MgPbF6 (R-3): calculated and measured properties

Lattice constant a
- calculated, r²SCAN: 5.184 Å
- lab: 5.25 Å (LiSbF6 type, 298 K)

Lattice constant c
- calculated, r²SCAN: 14.16 Å
- lab: 13.96 Å (LiSbF6 type, 298 K)

Volume
- calculated, HSE: 15.02 Å³/atom
- calculated, SevenNet-l3i5 (machine-learned potential): 15.06 Å³/atom
- calculated, r2SCAN+U: 13.75 Å³/atom
- calculated, SevenNet-0 (machine-learned potential): 15.54 Å³/atom
- calculated, optB88-vdW: 13.5 Å³/atom
- calculated, GGA-PBEsol: 14.33 Å³/atom
- calculated, r²SCAN: 13.74 Å³/atom
- calculated, r2SCAN+SOC: 13.71 Å³/atom
- calculated, PET-OMat-S (machine-learned potential): 15.24 Å³/atom
- calculated, PBEsol+D3: 13.11 Å³/atom
- calculated, r2SCAN+rVV10: 13.1 Å³/atom
- calculated, optPBE-vdW: 13.96 Å³/atom
- calculated, GGA-PBE: 15.37 Å³/atom
- lab: 13.88 Å³/atom (diffraction)